Compound  Symmetry  System  Functional  Remark  Volume [Å³ per atom]  lab value
B2 CuPd  -  (001) biaxial strain, ε = +2%  MEAM (force field)  -  12.8  unstrained CuPd (Pm-3m): volume = 13.34 Å³/atom (diffraction)
vacancy-ordered double perovskite Cs2PbCl6  -  at 1.5 GPa  PBE  -  31.1  Cs2PbCl6 (Fm-3m) at ambient pressure: volume = 31.38 Å³/atom (diffraction)
orthorhombic MgGeN2  -  -  PBE  -  12.1  -
CuIn5O8  F-43m  +1.5% [001] uniaxial strain  MACE-MPA-0 (machine-learned potential)  -  13.9  -
Sc2InGa2N5  R-3m  +2.25% biaxial strain in the (0001) plane  LDA  -  10.8  -
B2 RuGa  Pm-3m  -  rev-vdW-DF2  -  13.9  volume = 13.64 Å³/atom (diffraction)
MnNBr  P-6m2  at 1 GPa  rVV10  not the ground state  18.4  -
Mn4HgO8  C2/m  -  MACE-MPA-0 (machine-learned potential)  doubtful  21.0  -
coloradoite (HgTe)  -  -  Stillinger-Weber (force field)  -  33.7  volume = 33.85 Å³/atom (diffraction)
InGa2P2As  Imm2  -  GFN1-xTB (tight binding)  -  23.7  -
NiAs-type NiTe  -  (0001) biaxial strain, ε = +1%  r²SCAN  -  18.5  unstrained NiTe (P63/mmc): volume = 18.15 Å³/atom (diffraction)
Zn4SnGeSi2N8  P1  -  PET-OMat-S (machine-learned potential)  -  11.7  -